rhombohedral SrCP2 (No. 166) by r2SCAN => V/N 30.8 A^3/atom
cubic WVNbTa (No. 216) by PBEsol => V/N 15.9 A^3/atom
CaRuP (P4/nmm) by optB88-vdW => V/N 18.7 A^3/atom
rhombohedral Mo2W2Nb3 (No. 166) by SG4 => V/N 16.2 A^3/atom
monoclinic Cd3PClI2 (No. 6) by PBEsol => V/N 33.8 A^3/atom
cubic AuCa3N (No. 221) by PBEsol => V/N 21.6 A^3/atom; vs measured: volume = 22.42 Å³/atom (diffraction)
hexagonal HfTe2 (hafnium(IV) telluride) (No. 186) by rVV10 => V/N 32.1 A^3/atom
TbY2AuZn2 (P-3m1) by r2SCAN => V/N 22.8 A^3/atom
MgY3C (Pm-3m), +2% uniaxial strain along [110] by HSE06 => V/N 25.2 A^3/atom
orthorhombic TiAg2Fr2Te4 (No. 21) by r2SCAN => V/N 37.5 A^3/atom
ZnTiN2 (P3m1) by r2SCAN => V/N 10.6 A^3/atom
orthorhombic Mg2Pb3Se2Te3 (No. 44) by PET-MAD-S 1.6 (machine-learned potential) => V/N 29.5 A^3/atom
orthorhombic AgRbO2 (No. 63) by LDA => V/N 19.4 A^3/atom
monoclinic PtRuTiHfSb2 (No. 9), +0.8% uniaxial deformation along [010] by PBEsol => V/N 19.9 A^3/atom
rock-salt SrO (Fm-3m), -1.2% biaxial strain in the (110) plane by PBEsol+D3 => V/N 16.4 A^3/atom; vs measured: unstrained SrO (Fm-3m): volume = 14.99 Å³/atom (diffraction)
rhombohedral ordered MgS0.5Se0.5 (No. 166), under an applied pressure of 5 GPa by PET-OMAD-S (machine-learned potential) => V/N 17.6 A^3/atom
YNi4Sn (Cmmm) by HSE06 => V/N 15.0 A^3/atom
P2Te5 (C2/m) by rVV10 => V/N 30.9 A^3/atom
orthorhombic AgPS (No. 62), under an applied pressure of 3 GPa by SevenNet-0 (machine-learned potential) => V/N 20.2 A^3/atom
rhombohedral Al2NP (No. 160) by r2SCAN => V/N 15.0 A^3/atom
L12 Pt3Cu (Pm-3m) by r²SCAN+SOC => V/N 14.4 A^3/atom
KRhSe2 (R3m) by PET-OMAD-S (machine-learned potential) => V/N 22.3 A^3/atom
TaMo3Se7Te (P3m1), at 3 GPa by r²SCAN+D3(BJ) => V/N 20.2 A^3/atom
Ruddlesden-Popper Ba2SnO4 (I4/mmm), +1.5% uniaxial strain along [100] by MS1 => V/N 16.7 A^3/atom; vs measured: unstrained Ba2SnO4 (I4/mmm): volume = 16.17 Å³/atom (diffraction)
CsLiI2 (P4/nmm) by r²SCAN+D4 => V/N 41.4 A^3/atom
trigonal Se (P3121), -0.75% biaxial strain in the (10-10) plane by r²SCAN+D4 => V/N 27.5 A^3/atom; vs measured: unstrained Se (P3121): volume = 27.26 Å³/atom (diffraction)
tetragonal AuMoZr2 (No. 123) by HSE06 => V/N 19.1 A^3/atom
V3MoRu2 (P4/mmm) by PET-OMAD-S (machine-learned potential) => V/N 13.4 A^3/atom
orthorhombic NiO (nickel monoxide) (No. 63) by HSEsol => V/N 8.9 A^3/atom; vs measured: NiO (Fm-3m): volume = 9.12 Å³/atom (diffraction)
tetragonal Nb2CuSb3 (No. 115) by LDA => V/N 18.9 A^3/atom
Ga4AlAs3N2 (C2), at 4 GPa by PET-OMAD-S (machine-learned potential) => V/N 16.5 A^3/atom
monoclinic MoNb3W4 (No. 8), -0.75% isotropic strain within the (001) plane by r²SCAN+D3(BJ) => V/N 16.2 A^3/atom